Simulation summary

Crystal  Space group  Case  Theory  Remark  Result  observed
WGe2  Pnma  -  PBEsol  doubtful: two programs disagree under PBEsol  Im(ñ) at 589 nm 1.283  -
La<sub>6</sub>Co<sub>2</sub>Pd  P-31m  P-31m-ordered, unlike-pair fraction 33%  AM05  doubtful: it includes the strain energy of another functional's geometry  E<sub>form</sub> -0.13 eV atom⁻¹  -
Si4C3Ge  Pm  +1.2% shear strain between [100] and [010]  PBEsol  -  computed E<sub>g</sub> 0.00 eV  -
Mg<sub>6</sub>MnAs<sub>2</sub>  P-62c  -  PBEsol  not the ground state  DOS within ~0.4 eV of E<sub>F</sub> 0.603 states/eV per atom; spin polarization P close to the Fermi level -66.74 %; highest spin moment of any atom 3.508 μ_B; energy relative to the P-62m ordering with 50% unlike pairs 45.40 meV atom⁻¹  -
Na2H4AlO4Cl  P4/nmm  -  evGW0@r2SCAN  -  computed E<sub>g</sub> 8.28 eV  -
α-AgSbS2  C2/c  started as C2/c  r2SCAN  -  atomic volume 24.2 Å3/atom  volume 23.17 Å³/atom (diffraction)
anti-Ruddlesden–Popper Ca<sub>4</sub>As<sub>2</sub>O  -  biaxially strained by +0.75% in the (100) plane  HSE06  -  computed E<sub>g</sub> 1.99 eV  -
NiPtIr12  P-1  -  r2SCAN  -  DOS within ~0.4 eV of E<sub>F</sub> 1.022 states/eV per atom  -